First-principles data

crystal, space group, case, method, V/N [Å³ per atom], experiment
alpha-titanium, -, -, GFN1-xTB (tight binding), 18.3, volume = 17.66 Å³/atom (diffraction)
SnSi4Ge5, "R3m, no. 160", (0001)-plane biaxial strain: -2%, GFN1-xTB (tight binding), 23.4, -
Sc3In2N5, "Immm, no. 71", at p = 20 GPa, PET-OMat-S (machine-learned potential), 11.1, -
NaFeO2 (sodium ferrite), "C2/m, no. 12", (100)-plane biaxial strain: +0.5%, GGA-PBE, 10.9, unstrained NaFeO2 (Pna21): volume = 13.60 Å³/atom (diffraction)
TaTi2C2Si, P-6m2, -, DFT-LDA, 11.8, -
Nb3WO8, "Immm, no. 71", uniaxial strain ε = -1% along [010], PET-OMat-S (machine-learned potential), 12.3, -
zinc-blende aluminum phosphide, -, -, PBEsol+D3(BJ), 20.1, -
Ga4TeSe3, "P3m1, no. 156", -, PET-OMat-S+D3(BJ) (machine-learned potential), 25.8, -